Calculated properties

Task: estimate the HSE06 result for zinc-blende SZn (space group F4̄3m, cubic).
Answer: low-frequency dielectric constant 8.3
In the lab, it shows a static permittivity of 8.32 (experimental value quoted from earlier work).

Task: estimate the B3LYP result for calcite-type CMgO₃.
Answer: low-frequency dielectric constant 6.9
As measured, CMgO3 (R-3c) has a static permittivity of 8.1 (298 K).

Task: estimate the r2SCAN+D3 result for β-Ga₂O₃.
Answer: low-frequency dielectric constant 10.8
Experimentally, it has a static permittivity of 10.2 (β, 297 K, at 5 to 500 kHz).

Task: estimate the revPBE result for distorted inverse spinel CuLiO₄V (remark: it relaxed far from the starting structure).
Answer: low-frequency dielectric constant 10.6
Measurements on it find a static permittivity of 7.4 (single crystal, along a, 2 K, linear background of quasi-static polarisation loops).

Task: estimate the B3LYP result for B1 CdO.
Answer: low-frequency dielectric constant 21.2
As measured, it has a static permittivity of 22.

Task: estimate the PBE+D3 result for KIO4 (space group I41/a).
Answer: low-frequency dielectric constant 6.1
Experiment gives it a static permittivity of 5.09 (scheelite structure, polycrystal, 298 K).

Task: estimate the LDA result for cubic AlSb (space group F4̄3m, cubic).
Answer: low-frequency dielectric constant 13.1
As measured, it has a static permittivity of 11 (300 K).

Q: What does revPBE+D3 give for spinel CdCr₂Se₄ (remark: D3 may have made this false)?
A: The low-frequency dielectric constant is 14.6.
Experiment gives it a static permittivity of 10.27 (spinel, 79 K).